Simulation summary

GeSi3O8 (space group Cmmm, #65) (+0.8% equibiaxial strain in (001)) was studied in rigid-ion Morse (force field), where its atomic volume equals 8.7 Å^3/atom. Within Tersoff (force field), 33R-SiC (space group R3m) (+1% uniaxial strain along [1-100], other dimensions held) is found to have a strain energy of 1.556 meV/atom and a uniaxial stress σ (positive in tension) of 4.780 GPa. NiAuCu2In2 (space group P3m1) was studied in DFT (PBEsol), where its a equals 4.390 Å, its cell length c equals 5.422 Å, its ρ_calc equals 11.24 g cm⁻³ and its average nearest-neighbor distance equals 2.621 Å. Within PBE+D3(BJ), In2SeS (space group Pm, #6) (Pm-ordered, unlike-pair fraction 56%) is found to have an atomic volume of 27.8 Å^3/atom. Within DFT (PBEsol), SnGe3Se3Te (space group P4/mmm) is found to have an a of 5.749 Å, a cell length c of 5.800 Å, a ρ_calc of 6.074 g cm⁻³ and an average nearest-neighbor distance of 2.874 Å. MgO (+2.4% equibiaxial strain in (001)) was studied in PBE0@PBE, where its calculated lowest direct bandgap equals 6.538 eV. As measured, unstrained MgO (Fm-3m) has a band gap of 7.7 eV (direct, optical). Ir5Ni3Ge4 (space group Pmm2) (at 2 GPa) was studied in DFT (PBEsol), where its longest center-to-vertex distance in the Ni coordination polyhedron equals 3.096 Å and its volume strain εV equals -0.811 %. Bi2Te3 (space group R-3m, #166) ((0001) biaxial strain, ε∥ = +2.4%, ε⊥ = 0) was studied in PBE+D3(BJ), where its lowest ω_opt(Γ) (< 0 if imaginary) equals 38.91 1/cm. sinoite (Si2N2O) ((010) biaxial strain, ε∥ = +2.4%, ε⊥ = 0) was studied in DFT (PBEsol), where its electron effective mass m* equals 0.45 m0. Within MACE-MPA-0 (machine-learned potential), La2MoSbTe2 (space group P-4m2, #115) is found to have a lowest ω_opt(Γ) (< 0 if imaginary) of 14.66 1/cm. Within DFT (PBE), wurtzite SiGe (space group P63mc) (-1% uniaxial strain along [1-100]) (remark: without LO-TO splitting) is found to have a top zone-centre optical mode of 400 1/cm. Measurements on Si0.5Ge0.5 (diamond-type random alloy, Fd-3m) find a highest zone-centre phonon of 490 cm⁻¹ (film, 300 K, Raman scattering). CaSnZr2S6 (space group P4/mmm, #123) was studied in DFT (PBE), where its calculated lowest direct bandgap equals 0.678 eV. Within EAM (force field), NiPd (space group R-3m) is found to have an atomic volume of 13.2 Å^3/atom. MgZnW2O8 (space group P2, #3) ((001) biaxial strain, ε∥ = +2%, ε⊥ = 0) was studied in DFT (PBEsol), where its calculated lowest direct bandgap equals 3.008 eV. MgZnSe2 (space group R3m, #160) (at a pressure of 3 GPa) was studied in r2SCAN meta-GGA, where its calculated band gap Eg equals 2.43 eV. Within DFT (PBE), K2CuAs (space group Cmcm) (at 1.5 GPa) is found to have a lowest ω_opt(Γ) (< 0 if imaginary) of 70.64 1/cm. CaMgZnN2 (space group P2/c, #13) was studied in DFT (PBEsol), where its mh* (harmonic average over directions) equals 0.401 m0. rhombohedral Al4C3 (-1.6% equibiaxial strain in (0001)) was studied in PW91, where its calculated band gap Eg equals 1.31 eV. Experimentally, unstrained Al4C3 (R-3m) has a band gap of 3.0 eV (approximate value). Within DFT (PBEsol), alpha-PbF2 (+1.2% equibiaxial strain in (001)) is found to have a longest center-to-vertex distance in the F coordination polyhedron of 2.621 Å and an out-of-plane strain normal to (001) of -1.001 %. Within DFT (PBE), HfTiMo2CN3 (space group P3m1, #156) (+2.4% uniaxial deformation along [1-100]) is found to have an a of 2.993 Å, a cell length c of 11.31 Å, a ρ_calc of 9.089 g cm⁻³, an average nearest-neighbor distance of 2.190 Å, a smallest first-neighbour distance of titanium of 2.164 Å and a longest center-to-vertex distance in the Ti coordination polyhedron of 2.198 Å. Within r2SCAN meta-GGA, PbGe4STe4 (space group R3m) (remark: doubtful: it includes the strain energy of another functional's geometry) is found to have an enthalpy of formation of -0.13 eV per atom. Within MACE-MPA-0+D3(BJ) (machine-learned potential), InGa2AlO6 (space group R3, #146) (uniaxially strained by -3% along [11-20], zero transverse strain) is found to have a strain energy of 10.82 meV/atom and a uniaxial stress σ (positive in tension) of -11.63 GPa. TiWSi4 (space group F222, #22) (+0.8% equibiaxial strain in (001)) was studied in DFT (PBEsol), where its longest center-to-vertex distance in the Ti coordination polyhedron equals 3.187 Å and its out-of-plane strain normal to (001) equals -0.485 %. CsRbHfF6 (space group P3m1, #156) was studied in PET-MAD-S 1.6 (machine-learned potential), where its Voigt–Reuss–Hill shear modulus equals 13.26 GPa, its Hill-averaged Young's modulus equals 34.27 GPa, its stiffness matrix element C11 equals 48.08 GPa, its stiffness matrix element C12 equals 21.64 GPa, its stiffness matrix element C13 equals 18.09 GPa and its stiffness matrix element C33 equals 37.69 GPa.